According to r2SCAN, a neutral Ba-site vacancy in MgSr₈Ba₂ [No. 123] (33-atom cell) has an average nearest-neighbor outward relaxation at the defect site of -0.040 Å and a largest atomic shift in the host crystal of 0.146 Å.
At the HSE06 level, Co substituting for Ag in AgNCO [R-3] (1 in 6) shows a unit cell dimension c of 5.648 Å, an average distance from the dopant site to its 2 nearest neighbors of 1.988 Å and a volume change per atom of -4.888 %.
According to r2SCAN, an Ag dopant on a Cu site (site 2 of 2) in famatinite-type Cu₃AsSe₄ (1 in 12) has a lattice parameter a of 5.586 Å, a unit cell dimension c of 11.16 Å, an average distance from the dopant site to its 4 nearest neighbors of 2.577 Å and a volume change per atom of 1.717 %.
According to PBEsol, Pt₃Mg [No. 139] has a mean density of states in a window of roughly ±0.4 eV centred on E_F of 0.684 states/eV per atom.
At the HSE06 level, a (100)-oriented surface of ordered HgSn₀.₅Si₀.₅As₂ [No. 82] (9.0 Å film) shows an electron affinity (EA) of 4.13 eV.
At the MGGAC level, the (10-10) surface of ThNiAl [P-62m] (18.0 Å film) shows an E_vac − E_F of 2.90 eV.
According to PBEsol, ordered Ag₂Te₀.₅S₂.₅ [No. 87] has a formation enthalpy of -0.03 eV per atom.
According to r2SCAN+SOC, Co₆BSnPb [No. 216] has a mean density of states in a window of roughly ±0.4 eV centred on E_F of 0.744 states/eV per atom, a largest local spin magnetic moment μ_spin of 1.614 μB and a largest single-atom μ_orb (magnitude) of 0.105 μB.
At the MACE-MPA-0 (machine-learned potential) level, MgLaSn [P4/nmm] (remark: without LO-TO splitting) shows a maximum zone-center phonon frequency (no LO-TO splitting) of 220 cm-1.
At the LDA level, an atomically thin sheet of InGeS₃ [No. 162] (4 layers) shows an ionization potential of 6.25 eV.
At the HSE06 level, a (110)-oriented surface of Zn₂ZrMg [No. 225] (20.7 Å film) (remark: doubtful: it includes the strain energy of another functional's geometry) shows an E_surf of 1.22 J m-2.
According to HSE06, a neutral Se-on-S antisite in FeSeS [No. 14] (24-atom cell) has an average nearest-neighbor outward relaxation at the defect site of 0.053 Å and a largest atomic shift in the host crystal of 0.074 Å.
At the HSE06 level, the (001) surface of GdNbO4 [I41/a] (11.0 Å film) shows a calculated electronic band gap of 5.26 eV. Experimentally, GdNbO4 (C2/c) has an optical gap of 4.93 eV (from a fit that allows for excitons, at an unstated temperature, by diffuse reflectance, on a powder).
According to r2SCAN, a Hf dopant on a Nb site in BFN (Ba₂FeNbO₆) [No. 123] (1 in 4) (remark: not the ground state) has a mean density of states in a window of roughly ±0.4 eV centred on E_F of 0.057 states/eV per atom, an electron spin polarization in an energy window around E_F of 59.95 % and a largest local spin magnetic moment μ_spin of 3.917 μB.
At the HSE06 level, the (001) surface of BaNiGe [Cmce] (3.9 Å film) (remark: doubtful: this k-mesh is coarse for a metal) shows an ionization potential of 4.51 eV.
At the SG4 level, ordered ZnSe₀.₂₅S₀.₂₅Te₀.₅ [No. 82] shows a bulk elastic modulus of 60 GPa.
According to HSEsol, a (101̄1)-oriented surface of Cu₂Hf [No. 191] (6.7 Å film) has a mean density of states in a window of roughly ±0.2 eV centred on E_F of 0.513 states/eV per atom.
According to r2SCAN-L, a neutral Ta-site vacancy (site 1 of 4) in MoTa₄Se₁₀ [No. 8] (45-atom cell, from the pure elements) (remark: doubtful: it includes the strain energy of another functional's geometry) has a defect formation energy of 4.06 eV.
At the r2SCAN level, a (101̄1)-oriented surface of Pt₄Co [No. 166] (9.4 Å film) shows a mean density of states in a window of roughly ±0.2 eV centred on E_F of 1.084 states/eV per atom, an electron spin polarization in an energy window around E_F of -21.48 % and a largest local spin magnetic moment μ_spin of 2.276 μB.
According to SevenNet-0 (machine-learned potential), a neutral Ga-on-In antisite (site 1 of 2) in In3GaP4 [I-42m] (32-atom cell, from the pure elements) has a defect formation energy of -0.26 eV.
At the rVV10 level, a Bi dopant on a Te site (site 2 of 3) in NbHf₂S₃Te₃ [No. 156] (1 in 12) (remark: doubtful) shows a substitution energy E_sub of 1.21 eV.
At the r2SCAN+SOC level, a neutral Al-on-Ca antisite in AlRh₃Ca₂ [No. 166] (24-atom cell) shows a mean density of states in a window of roughly ±0.4 eV centred on E_F of 0.590 states/eV per atom.
According to HSE06, Sn substituting for Sb (site 1 of 4) in Ge2Sb4Se3Te5 [R3m] (25% Sn) has a calculated E_LUMO − E_HOMO of 0.000 eV.
According to GLLB-SC, an atomically thin sheet of germanium(II) oxide (GeO) [No. 44] (2 layers) has a calculated direct band gap of 4.352 eV.